Cu2FeSnS4 (I-42m): calculated and measured properties

Formation energy. Calculations give -0.459 eV/atom with DFT-LDA, -0.476 eV/atom with r²SCAN, -0.474 eV/atom with r²SCAN+rVV10, -0.341 eV/atom with MACE-MPA-0 (machine-learned potential), -0.356 eV/atom with SevenNet-0 (machine-learned potential) and -0.337 eV/atom with GGA-PBE. Experiment gives -417.3 kJ/mol, or -0.5406 eV/atom (formation enthalpy, 298.15 K, calorimetry of reaction from binary sulfides).

Band gap. Calculations give 1.36 eV with r²SCANh, 1.52 eV with HSE, 0.00 eV with DFT-LDA, 0.00 eV with WC, 0.00 eV with RPBE, 0.54 eV with r²SCAN+rVV10, 0.62 eV with GW (G0W0 from r²SCAN), 0.00 eV with GGA-PBEsol, 0.54 eV with r²SCAN and 0.00 eV with GGA-PBE. In the lab it is 1.52 eV (powder, flower-like particles, microwave synthesis), 1.32 eV (optical gap, at an unstated temperature, from a Tauc plot of absorbance, the lower of two powders, the other giving 1.39 eV), 1.5 eV and 1.39 eV (tetragonal stannite, powder, UV-Vis-NIR absorption).

Lattice constant c. Calculations give 10.73 Å with GGA-PBE. In the lab it is 10.725 Å (stannite, 300 K), 10.726 Å (diffraction) and 10.73 Å (tetragonal (stannite)).